Computed values

Formula, experiment, Theory, Cell volume per atom [Å³/atom]
silicon clathrate VIII, Si (Fd-3m): volume = 20.02 Å³/atom (diffraction), spline MEAM (force field), 22.0